Computed values

tetragonal rubidium copper trichloride (RbCuCl3) (I4/mmm), (100) surface, 13.6 Å thin film; LDA; ionization potential: 6.57 eV
cubic V4AgCu3O12 (Im-3); r2SCAN; average volume per atom: 9.5 Å³ per atom; vs experiment: volume 9.64 Å³/atom (300 K, diffraction)
orthorhombic Zn2Pd5Si (100) surface (Pbam), 10.7 Å thin film; PBEsol; density of states within about 0.2 eV of the Fermi energy: 0.304 states/eV per atom
Cu2MnGaSe4 (I-42m); r2SCAN; density of states within about 0.4 eV of the Fermi energy: 0.354 states/eV per atom; degree of spin polarisation around EF: 65.05 %; maximum atom-resolved spin moment: 4.121 Bohr magnetons
orthorhombic Ge2Si2C (Imm2), substitutional B on the Si site (site 1 of 4), on 1 of 20 sublattice sites; HSE06; density of states within about 0.4 eV of the Fermi energy: 0.073 states/eV per atom
monoclinic Sb6S2Te7 (C2/m); PBEsol; formation energy: -0.13 eV per atom
monoclinic Nb2FeS6 (C2/m); HSE06; maximum atom-resolved spin moment: 2.484 Bohr magnetons
trigonal AuSrSi (P-3m1), substitutional Ba on the Sr site, on 1 of 18 sublattice sites; vdW-DF3-opt2 (remark: doubtful: it includes the strain energy of another functional's geometry); substitution energy E_sub: 0.23 eV
cubic FeRbCs2F6 (Fm-3m); LDA; maximum atom-resolved spin moment: 4.276 Bohr magnetons
cubic GaRhVTi (110) surface (F-43m), 4.3 Å thin film; r2SCAN; surface energy γ: 2.11 J/m²
Y5Zn2Bi (I4/mcm); optPBE-vdW; density of states within about 0.4 eV of the Fermi energy: 0.991 states/eV per atom
monoclinic ordered Rb0.5K1.5AuP (Pm), substitutional Sr on the K site (site 2 of 3), on 1 of 12 sublattice sites; PBEsol (remark: doubtful); substitution energy E_sub: 0.03 eV
trigonal MoNbSi2C4 (P3m1); PBEsol+DMFT; largest paramagnetic-state d-shell local moment at long times: 0.207 Bohr magnetons; largest instantaneous d-shell magnetic moment: 1.762 Bohr magnetons
tetragonal PtPdCaGe2 (100) surface (P4/nmm), 8.6 Å thin film; r2SCAN; surface energy γ: 1.02 J/m²
anti-CdI2-type dititanium oxide, substitutional H on the O site, on 1 of 9 sublattice sites; PBEsol; substitution energy E_sub: 4.70 eV
rhombohedral Pd3Se2 (R32), neutral Se vacancy, 45 atoms/cell; r2SCAN; density of states within about 0.4 eV of the Fermi energy: 0.455 states/eV per atom
cubic MoV2Ti (110) surface (Fm-3m), 4.3 Å thin film; r²SCAN+SOC (remark: doubtful: it includes the strain energy of another functional's geometry); surface energy γ: 2.38 J/m²
monoclinic Zn5Cu6Ge (001) surface (P2/m), 6.4 Å thin film; r2SCAN; work function: 4.82 eV
WZrSi, film with its surfaces parallel to the (001) planes, ~8 Å thick, indexed on the ordered crystal's axes; PBEsol; work function: 4.21 eV
Ga3B5In4P8As4 (C2); r2SCAN; volumetric mass density: 4.730 g/cm3; average distance from each atom to its closest neighbor: 2.173 Å; unit-cell parameter a: 7.378 Å; unit cell dimension b: 32.46 Å; cell length c: 5.215 Å; conventional unit-cell parameter β: 134.5 °
orthorhombic AlNiW (100) surface (Cmmm), 8.1 Å thin film; r2SCAN; surface energy γ: 2.44 J/m²
rhombohedral AsP (R-3m), atomically thin sheet, 3L; rVV10 (remark: doubtful); work function: 4.12 eV
monoclinic Cu3Pd7 (C2/m), neutral Pd vacancy (site 2 of 4), 30 atoms/cell; HSE06; density of states within about 0.4 eV of the Fermi energy: 0.605 states/eV per atom
monoclinic ZnY2O4 (C2/m), substitutional Ga on the Zn site, on 1 of 4 sublattice sites; DD-RSH-CAM; computed largest gap near EF: 2.713 eV; computed ε(lowest unoccupied) − ε(highest occupied): 2.139 eV; cell spin magnetic moment: 1 Bohr magnetons; maximum atom-resolved spin moment: 0.076 Bohr magnetons